rev-vdW-DF2 run on AlBN₂ (Cm) finished: mean atomic volume = 10 Å^3/atom
SevenNet-0 (machine-learned potential) run on NaBaBi (P-62m), +1.5% biaxial strain in the (0001) plane finished: mean atomic volume = 39 Å^3/atom [experiment: unstrained NaBaBi (P-62m): volume = 36.16 Å³/atom (diffraction)]
optB86b-vdW run on MoReS₂Se₂ (P-6m2) finished: mean atomic volume = 19 Å^3/atom
PBE run on In₄Ga₂P₃Sb₃ (P3m1) finished: mean atomic volume = 29 Å^3/atom